trigonal SrNiTeO₆ [P312] / DFT-r2SCAN / volume per atom: 13.2 Å³ per atom
rhombohedral La₅NS₄ [R3̄m], (100) facet, d_slab = 13.6 Å / DFT-r2SCAN / surface energy: 1.20 J/m²
hexagonal Hf₃Au₂CuAl₃ [P6̄2m], (101̄0) facet, d_slab = 17.5 Å / HISS / electronic density of states near the Fermi level (within about 0.2 eV): 0.340 states/eV per atom
tetragonal Mn₄Co₅Ni [P4/mmm], Fe-for-Mn substitution (14-fold site), Fe doping level: 25% / DFT-r2SCAN / cell parameter a: 2.849 Å / cell length c: 14.11 Å / doped-site bond distance d_avg, averaged over the 14 nearest neighbours: 2.610 Å / lattice volume change on a per-atom basis: -0.341 %
In4P3As [P3m1], (11-20) surface, 10.5 Å film / DFT-r2SCAN / conduction band minimum below the vacuum level: 3.93 eV
SrGa2Se2Te2 [Cccm], Cl substituting for Se, 1 in 8 / DFT-PBEsol / energy of substitution: -0.03 eV
CsPO2H2 [Pnma] / DFT-HSE06 / cell parameter a: 8.710 Å / b lattice parameter: 6.675 Å [observed: a = 8.378, b = 6.627, c = 7.917 Å (298 K, diffraction, on the paper's own axes)]
Hf4NbC5 [I4/m], (100) surface, 10.8 Å film / r2SCAN+SOC / electronic density of states near the Fermi level (within about 0.2 eV): 0.171 states/eV per atom
tetragonal LiCu₂AgZrSe₄ [P4̄2m] / DFT-PBEsol / direction-averaged hole mass mh (harmonic mean): 0.617 m_e
monoclinic YHf₅N₆ [C2/m], neutral Hf vacancy (site 1 of 3), 36-site supercell / DFT-PBEsol / electronic density of states near the Fermi level (within about 0.4 eV): 0.214 states/eV per atom
rhombohedral Pt₂CuZn [R3̄m], neutral Cu vacancy, 36-site supercell / DFT-PBEsol (remark: doubtful: it relaxed to a cell whose proportions differ from the given one's by over 8%) / electronic density of states near the Fermi level (within about 0.4 eV): 0.480 states/eV per atom
RuCu3Zn4 [P4/mmm], neutral Cu-on-Ru antisite, 32-atom cell / r2SCAN+SOC / electronic density of states near the Fermi level (within about 0.4 eV): 0.345 states/eV per atom
hexagonal Li₂ZnSi [P6₃/mmc], (0001) facet, d_slab = 16.3 Å / DFT (LDA) / WF: 2.13 eV
tetragonal V₃Ag₂ [I4/mmm], (110) facet, d_slab = 8.5 Å / DFT-r2SCAN / theoretical bandgap energy: 0.00 eV
monoclinic CaTi₂WO₈ [C2/m], (110) facet, d_slab = 14.1 Å / DFT-HSE06 / theoretical bandgap energy: 3.73 eV
tetragonal Ba₂CuWO₆ [I4/mmm], neutral native O interstitial, 30-atom supercell, referenced to the pure elements / optPBE-vdW (remark: doubtful: it includes the strain energy of another functional's geometry) / energy of formation: 1.99 eV
TaNb3Ni16Al4 [P-43m] / r2SCAN+rVV10 / ΔHf: -0.30 eV/atom
MnCo2Sn [Fm-3m], In substituting for Mn, 1 in 8 / BEEF-vdW (remark: doubtful: it includes the strain energy of another functional's geometry) / energy of substitution: 1.31 eV
Hf6AuAs2 [P-62m] / DFT-r2SCAN / cell parameter a: 7.453 Å / cell length c: 3.683 Å / mass density: 13.29 g/cc / average nearest-neighbor distance ⟨dNN⟩: 2.783 Å / smallest interatomic separation: 2.688 Å
trigonal Ga₂AlAs₃ [P31m], (101̄0) facet, d_slab = 18.0 Å / DFT (LDA) (remark: doubtful: it includes the strain energy of another functional's geometry) / surface energy: 0.78 J/m²
orthorhombic Al₆P₂As₃Sb [Pmm2], neutral Al vacancy (site 6 of 6), 24-atom supercell, referenced to the pure elements / PBEsol+D3(BJ) (remark: doubtful: it includes the strain energy of another functional's geometry) / energy of formation: 2.83 eV
Re2S3Se [P-1], sheet, 2 layers / N12-SX / theoretical bandgap energy: 1.76 eV
monoclinic RuZnO₄ [P2/c], (001) facet, d_slab = 7.5 Å / optPBE-vdW / E_vac − E_VBM: 6.42 eV
trigonal Mg₂C [P3̄m1] / DFT-HSE06 / electronic density of states near the Fermi level (within about 0.4 eV): 0.258 states/eV per atom